Formula & Symmetry & System & Theory & Result & measured \\
\hline
molybdenum diselenide (MoSe2) & P-6m2, no. 187 & external pressure of 2 GPa & PBEsol & me* 0.53 m_e & MoSe2 (P63/mmc): electron mass = 0.8 m_e (monolayer) \\
IrGe & Pnma, no. 62 & external pressure of 6 GPa & PBEsol & V/N 15.0 Å3/atom & IrGe (Pnma) at ambient pressure: volume = 15.37 Å³/atom (diffraction) \\